crystal	symmetry	case	theory	remark	result	experimental value
SnInP	I4mm	-	GGA-PBEsol	-	mean atomic volume 22 Å³ per atom	-
ScP	P-6m2	+3% uniaxial strain along [11-20]	r²SCAN	-	mean atomic volume 20 Å³ per atom	unstrained ScP (Fm-3m): volume = 18.74 Å³/atom (diffraction)
Cu$_4$Al$_3$	I4/mmm	-	SCAN	doubtful: it includes the strain energy of another functional's geometry	formation energy from the elements -0.3 eV atom⁻¹	-
PtSeTe	-	sheet	r²SCAN+rVV10	-	a-axis length 3.849 Å; mean nearest-neighbour (NN) spacing 2.595 Å; thickness between the outermost atoms 8.779 Å	-
Ti	P6/mmm	ε_[0001] = +1%, uniaxial	optB88-vdW	-	mean magnitude of the group velocity on the Fermi surface 2.250 10⁵ m/s	-
Al$_6$Ga$_2$Ir	P-62m	-	HSE06	-	elastic stiffness c33 105.0 GPa; elastic stiffness c44 39.60 GPa; Voigt-Reuss-Hill Poisson ratio ν$_{VRH}$ 0.285; polycrystalline longitudinal sound velocity 5.300 km s⁻¹; polycrystalline transverse sound velocity 2.905 km s⁻¹; elastic Debye temperature θ$_D$ 378.3 K	-
AlRbS$_2$	P4$_2$/m	-	r²SCAN	-	onset energy of strong light absorption (abs. coeff. 10/μm) 4.995 eV; reflectance at 589 nm 7.701 %; index of refraction at 589 nm 1.768; absorption index k at 589 nm 0.000; index of refraction at 193 nm 2.248; absorption index k at 193 nm 1.049	-
Sc$_3$AsS$_3$	Cm	-	HSE06	-	mean distance d$_{avg}$ of the 4 nearest atoms from the Sc site 2.515 Å	-
CH$_6$N$_3$O$_4$Re	P-1	at 6 GPa	r²SCAN+D3(BJ)	-	median of the energy distribution of optical transitions 8.100 eV	-
GaAl$_3$Sr$_2$Se$_8$	Pm	-	rSCAN	doubtful: it includes the strain energy of another functional's geometry	formation energy from the elements -1.4 eV atom⁻¹	-
CH$_4$N$_2$Te	Pnma	-	rVV10	-	mean atomic volume 14 Å³ per atom	-
Cd$_3$MgTe$_4$	R3m	-	vdW-DF-C09	-	calculated bandgap energy 1.0 eV	-